monoclinic PtNi7Si8 (space group Cm), -3% strain applied along the [010] axis; DFT (PBE); volume per atom: 12.6 Å^3/atom
cubic Ba2CoMoO6 (space group Fm-3m); DFT (PBE); volume per atom: 13.3 Å^3/atom [experiment: volume 13.22 Å³/atom (diffraction)]
orthorhombic Pb3ZrTi2O9 (space group Cmmm), at 4 GPa; DFT (r2SCAN); volume per atom: 12.7 Å^3/atom
AlB3N4 (space group Amm2); DFT (LDA); volume per atom: 9.6 Å^3/atom
hexagonal dicobalt germanide (space group P63/mmc), at 20 GPa; DFT (PBEsol); volume per atom: 10.3 Å^3/atom
rhombohedral Hf2CN (space group R-3m), under biaxial strain of -0.5% in the (0001) plane; MACE-MPA-0 (machine-learned potential); volume per atom: 12.0 Å^3/atom
L10 AuCu, under biaxial strain of -2% in the (001) plane; EAM (force field) (remark: doubtful: it relaxed to a cell whose proportions differ from the given one's by over 8%); volume per atom: 14.4 Å^3/atom [experiment: unstrained AuCu (P4/mmm): volume 14.39 Å³/atom (diffraction)]
half-Heusler ScPtSb (space group F-43m); rev-vdW-DF2; volume per atom: 21.4 Å^3/atom
Mg2Pb2TeSe3 (space group R3m); DFT (PBEsol); volume per atom: 33.8 Å^3/atom
hexagonal Ga2NP (space group P-6m2); PBE+D3(BJ); volume per atom: 19.4 Å^3/atom
monoclinic VCrB7C (space group Pm), under biaxial strain of +0.75% in the (001) plane; DFT (PBEsol); volume per atom: 7.4 Å^3/atom
orthorhombic BaSrZr2O6 (space group Imm2), at 16 GPa; rigid-ion Morse (force field); volume per atom: 13.4 Å^3/atom
trigonal Pb2SnNb3O9 (space group P-3m1), under biaxial strain of -0.8% in the (0001) plane; PET-OMAD-S (machine-learned potential); volume per atom: 13.1 Å^3/atom
Ca3Al2N4 (space group C2/c), -2% uniaxial strain along [001]; PET-OMat-S (machine-learned potential); volume per atom: 13.4 Å^3/atom [experiment: unstrained Ca3Al2N4 (C2/c): volume 13.42 Å³/atom (293 K, diffraction)]
W4S5Se3 (space group Cm); PET-MAD-S 1.6+D3(BJ) (machine-learned potential); volume per atom: 18.9 Å^3/atom
SiGe (space group P63/mmc); DFT (PBE); volume per atom: 18.3 Å^3/atom
orthorhombic PdNi6 (space group Immm); DFT (PBEsol); volume per atom: 11.0 Å^3/atom
tetragonal NbW2Ge3Si3 (space group I4mm); DFT (PBEsol); volume per atom: 14.4 Å^3/atom
cubic Mn3Pd (space group Pm-3m); SevenNet-l3i5 (machine-learned potential) (remark: not the ground state); volume per atom: 11.9 Å^3/atom
SnWO5 (space group Pm); DFT (PBE); volume per atom: 13.9 Å^3/atom
tetragonal Li4SrSe2I2 (space group P4/mmm); PET-OMat-S (machine-learned potential); volume per atom: 28.7 Å^3/atom
tetragonal Ge2BC2 (space group I4/mmm); DFT (r2SCAN); volume per atom: 12.3 Å^3/atom
monoclinic TaNb5N6 (space group Cm), under biaxial strain of +1.5% in the (001) plane; PET-OMAD-S (machine-learned potential); volume per atom: 10.7 Å^3/atom
monoclinic Sn3GeO8 (space group P2), +2% strain applied along the [010] axis; rSCAN; volume per atom: 11.2 Å^3/atom
orthorhombic YSc4N5 (space group Immm), under biaxial strain of +3% in the (001) plane; PET-OMat-S (machine-learned potential); volume per atom: 12.8 Å^3/atom
cubic LaB6 (lanthanum hexaboride) (space group Pm-3m), -1.5% strain applied along the [001] axis; optB88-vdW; volume per atom: 10.2 Å^3/atom [experiment: unstrained LaB6 (Pm-3m): volume 10.26 Å³/atom (diffraction)]
orthorhombic Ga4P3Sb (space group Amm2), +1% strain applied along the [100] axis; DFT (PBE); volume per atom: 23.1 Å^3/atom
rhombohedral InNbCS (space group R3m); DFT (PBEsol); volume per atom: 16.8 Å^3/atom
monoclinic NbBr4 (niobium tetrabromide) (space group C2/m), under biaxial strain of +1.5% in the (100) plane; r2SCAN+D3(BJ); volume per atom: 29.3 Å^3/atom [experiment: unstrained NbBr4 (C2/m): volume 28.93 Å³/atom (298 K, diffraction)]
orthorhombic Ru3IrO8 (space group Cmmm); LAK; volume per atom: 10.9 Å^3/atom
ZrTiPt2Si4 (space group Pm), +0.75% biaxial strain in the (010) plane; DFT (PBE); volume per atom: 15.4 Å^3/atom
hexagonal TaAs (tantalum arsenide) (space group P63/mmc); DFT (PBE); volume per atom: 17.5 Å^3/atom